- C5CrSi3Ta (P3m1): DFT (PBEsol) atomic volume 11.1 Å³/atom
- SnTaMoS6 (P3m1), at 3 GPa: MS-B86bl computed Eg 0.00 eV
- AsIrLa (I4_1md), -4.5% strain applied along the [100] axis: hybrid DFT (HSE06) (remark: doubtful: the average over energy may be far from the value at the Fermi level itself, and can even change the other way) average DOS within approximately ±0.2 eV of the Fermi level 0.313 states/eV per atom
- CdSc2O4 (Fd-3m), at 4 GPa: hybrid DFT (HSE06) lattice constant a 8.946 Å, density 4.941 g/cc, average nearest-neighbor distance ⟨dNN⟩ 2.117 Å, mean Sc-site bond distance (CN = 6) 2.108 Å
- STO (SrTiO3) (I4/m), (001) plane strained biaxially by -1%: DFT (PBEsol) lattice strain Δd/d0 of the (001) planes 0.552 %
- Cs2F6Pd (Fm-3m): DFT (PBEsol) atomic volume 19.9 Å³/atom [experiment: volume = 20.25 Å³/atom (diffraction)]
- C15 Fe2Zr, biaxially strained by -1.5% in the (001) plane, cell otherwise fixed: EAM (force field) E_strain 9.232 meV/atom, avg. in-plane stress (+ = tension) -7.333 GPa
- Hf2Pt2Se5Te3 (Pm): rev-vdW-DF2 atomic volume 24.7 Å³/atom
- MnMo (P4/nmm), keeping the MnCr lattice: BEEF-vdW average DOS within approximately ±0.2 eV of the Fermi level 1.171 states/eV per atom, average band velocity magnitude at EF 2.518 10⁵ m/s, spin polarization near EF 43.27 %, largest atomic spin magnetic moment 1.000 Bohr magnetons
- GaLuOY6 (F-43m): DFT (r2SCAN) average DOS within approximately ±0.2 eV of the Fermi level 0.592 states/eV per atom
- PuAl (P4/mmm): PBEsol+D3(BJ)-ATM average DOS within approximately ±0.4 eV of the Fermi level 1.872 states/eV per atom, spin polarization near EF 45.81 %, highest zone-center phonon frequency of the computed cell 317.2 cm^-1, largest atomic spin magnetic moment 4.214 Bohr magnetons
- Ga2Ru (Fddd), (001) plane strained biaxially by +1%: DFT (PBEsol) E_strain 2.292 meV/atom, avg. in-plane stress (+ = tension) 2.942 GPa
- MgO3Zn2 (P3m1), +2.4% [11-20] uniaxial strain, lateral dimensions fixed: DFT (PBEsol) E_strain 4.163 meV/atom, uniaxial stress (tension positive) 4.649 GPa
- Cd2MgSe3 (P3m1), keeping the MgCd2S3 lattice: PBEsol+D3 mh* (harmonic average over directions) 0.299 m0
- GaMn3 (P6_3/mmc), at 6 gigapascals: rSCAN (remark: not the ground state) net magnetization 1.42 μ_B/atom [experiment: GaMn3 (D022, I4/mmm) at ambient pressure: saturation moment per atom = 0.26 μB]
- MoS8Ti2Zr (P2/m), -1.5% strain applied along the [100] axis: rVV10 net magnetization 0.06 μ_B/atom
- HfNb3Si2Ge2 (Pm): DFT (PBEsol) average DOS within approximately ±0.2 eV of the Fermi level 0.563 states/eV per atom
- C22H15Br2O6P (P1): HSE06+D3(BJ) (remark: doubtful: it includes the strain energy of another functional's geometry) formation energy per atom -0.28 eV atom⁻¹
- CuFeBi (P4/nmm), +1.6% uniaxial strain along [001]: HISS average DOS within approximately ±0.2 eV of the Fermi level 0.214 states/eV per atom, spin polarization near EF 20.50 %, largest atomic spin magnetic moment 3.053 Bohr magnetons
- Co3Si5W (I-4m2): SCAN+rVV10 formation energy per atom -0.35 eV atom⁻¹
- Br6Li2Te (R-3): rev-vdW-DF2 lowest Γ-point phonon frequency excluding acoustic modes (imaginary reported as negative) 64.21 cm^-1
- Cu2Ga2HfZr (P-6m2), +0.5% strain applied along the [0001] axis: DFT (r2SCAN) lattice constant a 4.184 Å, c 12.87 Å, density 9.127 g/cc, average nearest-neighbor distance ⟨dNN⟩ 2.567 Å, shortest Cu–X distance (X in the first shell) 2.416 Å, maximum first-shell Cu–neighbour separation r_max 2.420 Å
- Ni2PdRhSn2 (P4mm): PET-OMat-S (machine-learned potential) atomic volume 15.9 Å³/atom
- MgPb3S2Se2 (R-3m): SevenNet-l3i5 (machine-learned potential) arithmetic mean of the Voigt and Reuss shear moduli 23.21 GPa, aggregate Young's modulus Y (VRH) 60.85 GPa, elastic modulus C11 75.07 GPa, elastic modulus C12 40.02 GPa, elastic modulus C13 41.78 GPa, elastic modulus C33 87.16 GPa